Computed values

Within r2SCAN+U, KFe4Pa3O12 in Amm2 is found to have a volume of 14.6 Å3/atom.

manganese pyroarsenate in P3̄1m was studied in r2SCAN+U, where its volume equals 14.6 Å3/atom. As measured, Mn2As2O7 (C2/m) has a volume of 12.57 Å³/atom (295 K, diffraction).

Within DFT (r2SCAN), Cs2Pb2S3 in R-3m is found to have a volume of 42.3 Å3/atom.

Within hybrid DFT (HSE06), Rh2Ge3Te3 in R-3 is found to have a theoretical smallest direct band-gap energy Eg,dir of 0.80 eV.

Within DFT (r2SCAN), mcbirneyite (copper(II) orthovanadate) is found to have a volumetric mass density of 4.50 g/cm3 and a formation energy with respect to competing phases of 0 meV per atom. As measured, it has a density of 4.5 g/cm³ (mcbirneyite, calculated from X-ray cell).

Within r2SCAN with independent particles and HSE06's gap, LuInN₂ in R3̄m (gap: HSE06, wavelength: 589, thickness: 500) is found to have an IPA optical dielectric constant of 7.10.

Within HSEsol, NaCl-type barium telluride is found to have a formation energy of -2.05 eV/atom. Experimentally, BaTe (Fm-3m) has a formation enthalpy of -269.6 kJ/mol.

Within DFT (PBEsol), CsBaAs₂P₅ in P2₁ is found to have a volumetric mass density of 3.44 g/cm3.